DFT results

Zn3CdSe2STe (Pmm2) / PET-MAD-S 1.6 (machine-learned potential) / isotropic shear modulus μ (Hill approximation): 24.88 GPa / VRH Young's modulus: 64.94 GPa / largest normal-mode wavenumber at the simulation cell's Brillouin-zone center: 298.1 cm^-1 / mixing enthalpy with respect to Pmm2 Cd₄Se₂STe and Pmm2 Zn₄Se₂STe: -0.559 meV/atom / ν (Hill average): 0.305 / longitudinal wave velocity of the polycrystalline aggregate: 4.106 km s⁻¹
MgNiO₂(11-20) slab (R-3m, #166), film thickness 9.0 Å / PBE / mean distance to the closest neighbouring atom: 2.041 angstrom / distance between the top and bottom atomic planes of the slab: 7.359 angstrom / minimum interatomic distance: 1.994 angstrom
HfSiZrTiO₈ (Pmm2, #25) / vdW-DF-cx (remark: doubtful) / CBM effective mass: 3.38 mₑ
Zn7InS8 (P3m1), far pair / PBE / calculated widest gap in the density of states around E_F: 1.039 eV / calculated energy gap between occupied and unoccupied states: 0.357 eV
AlN, neutral nitrogen vacancy (V_{N}) in a sheet, periodic cell with 32 atoms / HSE06+D3(BJ) (remark: doubtful) / calculated widest gap in the density of states around E_F: 3.309 eV
ZnPS₃ (C2/m, #12), free-standing 2D crystal, 1-layer-thick film / HSE06@PBE / IP: 6.72 eV
YScInN₃(11-20) slab (P3m1, #156), film thickness 6.6 Å / MACE-MPA-0+D3(BJ) (machine-learned potential) / E_surf: 2.14 J m⁻²
Al₂PAs(11-20) slab (P3m1, #156), film thickness 6.0 Å / HSE06@PBE / IP: 6.00 eV
Hf₄ZrAl₃ (P-6m2, #187) / SevenNet-0 (machine-learned potential) / bulk modulus: 110 GPa
GeSSe, neutral selenium vacancy (V_{Se}) in a sheet, 36-atom simulation cell, biaxially strained in-plane by -1% / LDA / highest spin moment of any atom: 0.000 μ_B
Li₃Ga₂ (R-3m, #166) / PET-OMAD-S (machine-learned potential) / volume: 14.7 Å3/atom [expt.: volume = 15.30 Å³/atom (diffraction)]
monoclinic As₂Se₃, free-standing 2D crystal, 1-layer-thick film / r2SCAN+rVV10 (remark: doubtful: it includes the strain energy of another functional's geometry) / formation energy: -0.03 eV/atom
WMo3S7Te (P3m1), V substituting for Mo (site 3 of 3), 1 in 9 / PBE+D3(BJ) / ΔE_sub: 0.04 eV
Hf3TaC4 (R-3m), Cl substituting for C (next to 6 Hf), 1 in 16 / optB86b-vdW (remark: doubtful: it includes the strain energy of another functional's geometry) / ΔE_sub: 1.34 eV
Sr₄As₂O, (100) slab, film thickness ~7 Å, plane indexed on the ordered lattice / PBE / vacuum work function: 2.93 eV
zinc-blende SiGe(110) slab, H-capped slab of thickness 9.8 Å / LDA / IP: 4.62 eV
Ta2WCN2 (Amm2), (010) surface, 4.4 Å film / PBEsol / near-Fermi-level density of states (DOS, window half-width ≈ 0.2 eV): 0.873 states/eV per atom
HfZrO₄(010) slab (Pmmn, #59), film thickness 7.2 Å / PBE / calculated direct gap E_g,dir: 3.674 eV
Cs₂HfS₃(010) slab (P2₁/m, #11), film thickness 7.7 Å / HSE06@PBE / calculated energy gap: 3.62 eV
GaAlAs₂(11-20) slab (P3m1, #156), film thickness 6.0 Å / PBEsol / IP: 5.41 eV
B1 HfC(001) slab, film thickness 9.3 Å / WC / calculated energy gap: 0.00 eV
GaTe, neutral Ga-on-Te antisite in a sheet, 36-atom cell / HSE06 (remark: doubtful) / IP: 4.82 eV
Ba₂SrCaTi₄O₁₂ (I4/mmm, #139) / vdW-DF-cx (remark: doubtful: it includes the strain energy of another functional's geometry) / formation energy: -3.48 eV/atom
CuO(101) slab (P4₂/mmc, #131), film thickness 5.1 Å / PBE / near-Fermi-level density of states (DOS, window half-width ≈ 0.2 eV): 0.719 states/eV per atom
Pt₂Se₃Te (P3m1, #156), free-standing 2D crystal, 1-layer-thick film / r2SCAN (remark: doubtful) / IP: 5.22 eV
HfWN₂ (P3, #143), neutral hafnium vacancy (V_{Hf}) (6-fold site), periodic cell with 36 atoms / PBE / near-Fermi-level density of states (DOS, window half-width ≈ 0.4 eV): 0.231 states/eV per atom
SnSi4C5 (P3m1), neutral C interstitial, 30-atom cell / PBE / M_tot per cell: 2 μ_B / highest spin moment of any atom: 0.369 μ_B
Al₂Ga₂PBi₂Sb (C2, #5) / PET-MAD-S 1.6 (machine-learned potential) / isotropic shear modulus μ (Hill approximation): 30.36 GPa / VRH Young's modulus: 76.22 GPa / largest normal-mode wavenumber at the simulation cell's Brillouin-zone center: 374.1 cm^-1 / mixing enthalpy with respect to I-42m Ga₄PBi₂Sb and I-42m Al₄PBi₂Sb: 4.027 meV/atom / ν (Hill average): 0.255 / longitudinal wave velocity of the polycrystalline aggregate: 4.040 km s⁻¹
AlTaCSi (R3m) / r2SCAN / near-Fermi-level density of states (DOS, window half-width ≈ 0.4 eV): 0.260 states/eV per atom
In₂AlPAs₂(010) slab (Imm2, #44), film thickness 12.5 Å / PBEsol / calculated energy gap: 1.00 eV
monoclinic NbTe2 (C2/m), (010) surface, 7.2 Å film / MACE-MPA-0 (machine-learned potential) / E_surf: 0.45 J m⁻²
4H-Cu (P6₃/mmc, #194) / PBEsol / near-Fermi-level density of states (DOS, window half-width ≈ 0.2 eV): 0.306 states/eV per atom / Fermi velocity averaged over the Fermi surface: 9.804 10⁵ m/s